DFT results

At the DFT-HSE06 level, a Ga7AlO12(001) slab (space group No. 2) (terminated by O over 2 Ga, O and 2 O, from the bulk band edges) shows an E_vac − E_VBM of 8.17 eV. According to DFT-HSE06, an In2HfF6(0001) slab (space group No. 164) (terminated by In over 3 F, from the bulk band edges) has an E_vac − E_VBM of 4.24 eV. According to DFT-HSE06, a Sb2SeS2(10-14) slab (space group No. 166) (terminated by Sb over S, from the bulk band edges) has an E_vac − E_VBM of 5.02 eV. According to DFT-HSE06, a (110)-oriented surface of moganite (SiO2) (space group No. 15) (terminated by Si over O, from the bulk band edges) has an E_vac − E_VBM of 9.13 eV. When SiO2 (amorphous) is measured, the ionisation energy is 9.4 eV. At the DFT-HSE06 level, a 2H beta-CuSCN(21-30) slab (terminated by CuSCN over CuSCN, from the bulk band edges) shows an E_vac − E_VBM of 5.54 eV. When CuSCN (beta-CuSCN, P63mc) is measured, the ionisation energy is 5.72 eV (film, synchrotron photoelectron spectroscopy). At the r2SCAN+rVV10 level, a (101)-oriented surface of cotunnite (PbCl2) (terminated by Cl over Pb, from the bulk band edges) shows an E_vac − E_VBM of 7.32 eV. At the DFT-r2SCAN level, a CdZn4Se4S(010) slab (space group No. 44) (terminated by Zn over Se, Se, Zn and CdS, from the bulk band edges) shows an E_vac − E_VBM of 5.99 eV. According to DFT-HSE06, a Nd2Pt2O7(331) slab (space group No. 227) (terminated by O over 2 Pt (out of NdPt3), O and O, from the bulk band edges) (remark: 4f levels left out) has an E_vac − E_VBM of 6.32 eV.